First-principles data

With r2SCAN+rVV10, we obtain for Ba4 Ge2 Se3 Te5 in P1 a bulk modulus K of 29 GPa. With DFT (r2SCAN), we obtain for γ''-NbNi3 in I4/mmm a bulk modulus K of 230 GPa. Calculations on melilite-type Ca2MgGe2O7 with DFT (r2SCAN) yield a bulk modulus K of 85 GPa. With DFT (r2SCAN), we obtain for Mn1 O32 Se8 Te7 in P1 a bulk modulus K of 35 GPa. Calculations on Cu2 In2 S1 Se3 in C2 with r2SCAN+rVV10 yield a bulk modulus K of 67 GPa. With DFT (r2SCAN), we obtain for Cr4 K1 O8 in I4/m a bulk modulus K of 160 GPa. With DFT (r2SCAN), we obtain for Mo2 O6 Sc1 in P4_2/mnm (no spin) a bulk modulus K of 238 GPa. Calculations on Be3 Te4 Zn1 in I-42m with r2SCAN+rVV10 yield a bulk modulus K of 59 GPa. With DFT (r2SCAN), we obtain for Hf10 In3 Sb3 in P-62m a bulk modulus K of 120 GPa. Calculations on Al2 C1 Co1 Hf3 in Fd-3m with DFT (r2SCAN) yield a bulk modulus K of 172 GPa. With DFT (r2SCAN), we obtain for V3SeCl7 in P3m1 a bulk modulus K of 15 GPa. In the lab, NaCrSi2O6 (C2/c) shows a bulk modulus of 134 GPa (with a fitted pressure derivative of 2.0, by high-pressure x-ray diffraction, on a single crystal). With r2SCAN+U, we obtain for NaCrSi2O6 in C2/c a bulk modulus K of 133 GPa. Experiment gives Ge1 Se3 (amorphous) a bulk modulus of 13.69 GPa (derived from Young's modulus and Poisson's ratio). With r2SCAN+rVV10, we obtain for Ge1 Se3 in P2_1/m a bulk modulus K of 21 GPa. Calculations on Hg1 Si1 Te4 Tl2 in I-42m with DFT (r2SCAN) yield a bulk modulus K of 24 GPa. With r2SCAN+U, we obtain for O12 Sr3 V5 in Ia-3d a bulk modulus K of 129 GPa. With DFT (r2SCAN), we obtain for Al1 C3 Zr4 in P6_3/mmc a bulk modulus K of 163 GPa.